At the PET-OMat-S (machine-learned potential) level, CoNi2In (space group P4/mmm) shows a ΔEf of 0.1 eV per atom. According to PET-OMat-S (machine-learned potential), HgPbSeTe (space group Pmm2) has a ΔEf of -0.2 eV per atom. At the DFT (PBEsol) level, A15 triniobium tin (space group Pm-3n) shows a ΔEf of -0.2 eV per atom. Experimentally, NbSn0.3333 (alloy, Pm-3n) has a formation enthalpy of -0.1678 eV/atom (298 K, Knudsen effusion mass spectrometry at high temperature). At the HSE06 hybrid DFT level, CoPtAs (cobalt platinum arsenide) (space group P4/nmm) (remark: doubtful: it includes the strain energy of another functional's geometry) shows a ΔEf of -0.1 eV per atom. According to DFT (PBEsol), Co2NiPt2 intermetallic (space group R3m) has a ΔEf of 0.1 eV per atom. According to r2SCAN meta-GGA, CuLiK4AsSb (space group Cm) has a ΔEf of -0.5 eV per atom. At the DFT-LDA level, Mg3Pd4Pb2 (space group P-3m1) (remark: doubtful: it includes the strain energy of another functional's geometry) shows a ΔEf of -0.5 eV per atom. According to MACE-MPA-0 (machine-learned potential), PbCdSe2 (lead cadmium selenide) (space group Pmc21) has a ΔEf of -0.5 eV per atom. According to optB88-vdW, Au2InSn4 intermetallic (space group R-3m) (remark: doubtful: it includes the strain energy of another functional's geometry) has a ΔEf of -0.1 eV per atom. According to MACE-MPA-0 (machine-learned potential), Sn5S6 (tin sulfide) (space group R-3m) (remark: doubtful: it includes the strain energy of another functional's geometry) has a ΔEf of -0.4 eV per atom. At the HSE06 hybrid DFT level, Mg2NiO4 (magnesium nickel oxide) (space group Cmmm) shows a ΔEf of -2.0 eV per atom. At the PET-MAD-S 1.6 (machine-learned potential) level, CaIn2Pb intermetallic (space group P4/mmm) shows a ΔEf of -0.4 eV per atom. According to revTPSS, MnFe2Pt2Ni intermetallic (space group P4/mmm) (remark: not the ground state; doubtful: it includes the strain energy of another functional's geometry) has a ΔEf of -0.2 eV per atom. According to r²SCAN+D3(BJ), C2H5N3S3 (space group Cc) has a ΔEf of 0.0 eV per atom. According to HSE06 hybrid DFT, Nb4CrOsB4 (niobium chromium osmium boride) (space group P4/m) has a ΔEf of -0.7 eV per atom. According to r2SCAN meta-GGA, Ni2AgCu2Al5 intermetallic (space group C2/m) has a ΔEf of -0.4 eV per atom. According to DFT (PBEsol), Cr4RuIr4 intermetallic (space group Imm2) has a ΔEf of -0.1 eV per atom. According to r2SCAN meta-GGA, CsAuHgTe2 (space group Cmme) has a ΔEf of -0.6 eV per atom. According to MACE-MPA-0 (machine-learned potential), B2 MgY (space group Pm-3m) has a ΔEf of -0.1 eV per atom. In experiments on it, the formation enthalpy is -25.3 kJ/mol (by calorimetry). According to PET-MAD-S 1.6 (machine-learned potential), Nb3P4 (niobium phosphide) (space group Immm) (remark: doubtful: it relaxed to a cell whose proportions differ from the given one's by over 8%) has a ΔEf of -0.3 eV per atom. At the MS2 level, Ag2ZnSnS3Te (space group Cm) (remark: doubtful: it includes the strain energy of another functional's geometry) shows a ΔEf of -0.3 eV per atom. According to BEEF-vdW, NbW2Te6 (niobium tungsten telluride) (space group Cm) (remark: doubtful: it includes the strain energy of another functional's geometry) has a ΔEf of -0.1 eV per atom. According to MACE-MPA-0 (machine-learned potential), LuCa3NP2 (space group Immm) has a ΔEf of -1.2 eV per atom. At the vdW-DF3-opt1 level, CdHg3Te4 (space group I-42m) shows a ΔEf of -0.1 eV per atom.